DFT results

Task: estimate the hybrid DFT (HSE06) result for InMnVF6 (space group #149) (-2.4% [11-20] uniaxial strain).
Answer: total magnetic moment per atom 0.8 μ_B/atom

Task: estimate the hybrid DFT (HSE06) result for ordered Mg0.25Hg0.75Se (space group #160).
Answer: theoretical direct band gap 0.377 eV

Q: What does DFT-PBEsol give for Rh2MnGa (space group #225) (lattice fixed to that of Co2MnGa)?
A: The mean nearest-neighbor separation is 2.449 Å and the mean bond length between the Rh site and its 8 nearest neighbours is 2.449 Å.

Task: estimate the HISS result for NiNb2S4Se2 (space group #12) (sheared by +1.2% between the [001] and [010] axes).
Answer: density of states within about 0.2 eV of the Fermi energy 0.111 states/eV per atom

Q: What does DFT (LDA) give for KAgCl3 (space group R-3c) (-0.8% biaxial strain in the (0001) plane)?
A: The density of states within about 0.2 eV of the Fermi energy is 0.275 states/eV per atom, the strain-induced change in total energy is 0.484 meV per atom and the mean in-plane stress σ_∥ (positive = tensile) is -0.419 GPa.

Q: What does DFT (LDA) give for AgNCO (space group #63)?
A: The theoretical bandgap energy is 1.7 eV.
Measurements on it find an optical gap of 4.0 eV (optical).

Q: What does evGW0@r2SCAN give for SrLaF5 (space group #123)?
A: The theoretical direct band gap is 9.229 eV.

Q: What does DFT-PBEsol give for ZrNbMo2Si2 (space group #31)?
A: The V/N is 16 Å3/atom.

Task: estimate the DFT-PBEsol result for CsInMo2O8 (space group #164) (+2.4% [11-20] uniaxial strain).
Answer: strain-induced change in total energy 1.900 meV per atom and tension-positive uniaxial stress 1.377 GPa

Task: estimate the MACE-MPA-0 (machine-learned potential) result for Ba3Gd2Se6 (space group I4/mmm).
Answer: lowest zone-centre optic mode frequency (negative when imaginary) -33.34 cm⁻¹

Task: estimate the MACE-MPA-0 (machine-learned potential) result for Sn2ZrGe3Se12 (space group #1).
Answer: polycrystalline shear modulus in the Voigt-Reuss-Hill approximation 8.34 GPa, VRH-averaged elastic modulus E 20.20 GPa, Poisson's ratio (Voigt–Reuss–Hill average) 0.210, polycrystalline longitudinal elastic wave velocity v_l 2.242 km s⁻¹, polycrystalline shear wave velocity 1.358 km s⁻¹ and Debye temperature from elastic constants 143.1 K

Task: estimate the DFT (r2SCAN) result for HfW2N3 (space group #11).
Answer: density of states within about 0.4 eV of the Fermi energy 0.279 states/eV per atom, polycrystalline shear modulus in the Voigt-Reuss-Hill approximation 152.8 GPa, VRH-averaged elastic modulus E 395.2 GPa, Poisson's ratio (Voigt–Reuss–Hill average) 0.293, polycrystalline longitudinal elastic wave velocity v_l 5.839 km s⁻¹ and polycrystalline shear wave velocity 3.157 km s⁻¹